First-principles data

| Formula | Space group | Case | Method | Remark | Result | expt. |
|---|---|---|---|---|---|---|
| Mo-Pd compound Mo₃Pd₅ | Pmm2 | - | r2SCAN | - | volume 15 Å³ per atom | - |
| Zr-Pd-Cd compound Zr₃Pd₁₂Cd | P4/mmm | - | r2SCAN | - | volume 16 Å³ per atom | - |
| Sr-Rh-Bi compound SrRhBi₂ | Immm | - | r2SCAN | - | rigidity modulus 23 GPa; elastic modulus 61 GPa | - |
| Mg3Al4Ir(HPO4)4(PO4)4·8H2O | P1 | (001) surface | r2SCAN | may be polar | surface energy per unit area 0.7 J/m^2 | - |
| LaGaTeO₆(112̄4) slab | P3̄1c | - | r2SCAN | - | surface energy per unit area 1.2 J/m^2 | - |
| Y-Fe-Al compound Y₂Fe₃Al | R3̄m | - | r2SCAN | - | heat of formation -0.1 eV/atom | - |
| cesium lanthanum zinc sulfide CsLaZnS₃ | Cmcm | - | r2SCAN+rVV10 | - | incompressibility 29 GPa | - |
| AgInTe2 | I-42d | - | r2SCAN+rVV10 | - | calculated density 5.93 g/cm^3; cohesive energy 3.03 eV/atom | density 6.12 g/cm³ (chalcopyrite, X-ray), cohesive energy 2.68 eV per atom (heat of atomization) |
| manganese nickel phosphide Mn₃Ni₂₀P₆ | Fm3̄m | - | r2SCAN | - | calculated density 7.70 g/cm^3; formation energy ΔE_cp relative to the most competing phases -7 meV/atom; cohesive energy 4.68 eV/atom; electronic DOS g(E_F) 0.23 per eV per atom | - |
| MgAl₂GeN₄ | I4̄2m | - | r2SCAN | - | heat of formation -1.1 eV/atom | - |
| barium yttrium copper selenide BaYCuSe₃ | Cmcm | - | HSE06 | - | theoretical energy gap 1.8 eV | - |
| Cu₈Mg₄Ge₄Te₁₅Cl(2 1 0) slab | Cm | - | r2SCAN | - | surface energy per unit area 0.3 J/m^2 | - |
| Zr-Ni-Ag compound Zr₂Ni₂Ag | P4/mbm | (2 0 1)-oriented surface, without spin polarization | r2SCAN | - | work function φ 3.7 eV | - |
| Mg-V-Ru compound MgV₂Ru₃ | P3̄m1 | - | r2SCAN+rVV10 | - | magnetic moment per atom 0.0 μB per atom | - |
| Mn₂Sb₃O₆Br | P2/c | - | r2SCAN+U+rVV10 | - | heat of formation -1.6 eV/atom | - |
| neodymium zinc platinum oxide Nd₂ZnPtO₆ | P2₁/c | - | HSE06 | 4f levels left out | theoretical energy gap 3.5 eV | - |
| Bi₂AsSe | R3̄m | - | r2SCAN+rVV10 | - | magnetic moment per atom 0.0 μB per atom | - |
| alpha-Mn₃O₄ | - | - | HSE06 | - | theoretical direct gap E_g^dir 2.95 eV; calculated density 4.83 g/cm^3; formation energy ΔE_cp relative to the most competing phases -70 meV/atom | density 4.8 g/cm³ (hausmannite) |
| Hg2GeS4 | I-42m | - | HSE06 | - | theoretical direct gap E_g^dir 2.06 eV; calculated density 5.56 g/cm^3; formation energy ΔE_cp relative to the most competing phases -1 meV/atom | - |
| La₂AuP₂O | C2/m | - | r2SCAN | - | calculated density 7.22 g/cm^3; formation energy ΔE_cp relative to the most competing phases -58 meV/atom; cohesive energy 5.44 eV/atom; electronic DOS g(E_F) 0.03 per eV per atom | - |
| Th-Co compound Th₂Co₁₇ | R3̄m | - | r2SCAN | - | heat of formation -0.1 eV/atom | - |
| Sc₅SeS₅ | C2/m | - | r2SCAN | - | rigidity modulus 56 GPa; elastic modulus 139 GPa | - |
| ordered Ti₅W₀.₅Mo₀.₅C₃ | Cm | without spin polarization | r2SCAN | - | heat of formation -0.7 eV/atom | - |
| Rb₃SrNb₄(PO₄)₈ | C2/m | - | HSE06 | the magnetic order is undecided | magnetic moment per atom 0.0 μB per atom | - |
| LaAuSb2 | P4/nmm | - | r2SCAN+rVV10 | - | calculated density 9.23 g/cm^3; formation energy ΔE_cp relative to the most competing phases 30 meV/atom; cohesive energy 4.28 eV/atom; electronic DOS g(E_F) 0.24 per eV per atom | - |
| calcium copper germanide CaCuGe₃ | Cmmm | (1 3 1)-oriented surface | RPBE | on (131), N next to Ca, H to Ca and Ge | RPBE activation energy for NH₃ dissociation from the gas phase 0.88 eV; RPBE energy barrier for NH₃ dissociation from the molecularly adsorbed state 1.48 eV; NH₃ dissociation TS energy (RPBE) 0.88 eV | - |
| Sm-Zn-Al compound SmZn₂Al₂ | I4/mmm | - | r2SCAN | - | incompressibility 88 GPa | - |
| Ti-W-Re compound Ti₃W₂Re₃ | Immm | - | r2SCAN | - | magnetic moment per atom 0.0 μB per atom | - |
| barium ruthenium antimonide BaRu₄Sb₁₂ | Im3̄ | (1 1 0)-oriented surface | r2SCAN | - | surface energy per unit area 1.0 J/m^2 | - |
| Ca₃Nb₄O₁₂F₂ | R3̄m | - | r2SCAN | - | volume 14 Å³ per atom | Ca3Nb4O12F2 (P4332): volume 13.59 Å³/atom (diffraction) |
| Lu3Sc2Te7 | C2/m | - | r2SCAN | - | calculated density 7.08 g/cm^3; formation energy ΔE_cp relative to the most competing phases 80 meV/atom; cohesive energy 4.51 eV/atom; electronic DOS g(E_F) 0.32 per eV per atom | - |
| SrPd2Pt3 | P6/mmm | - | r2SCAN | - | rigidity modulus 71 GPa; elastic modulus 184 GPa | - |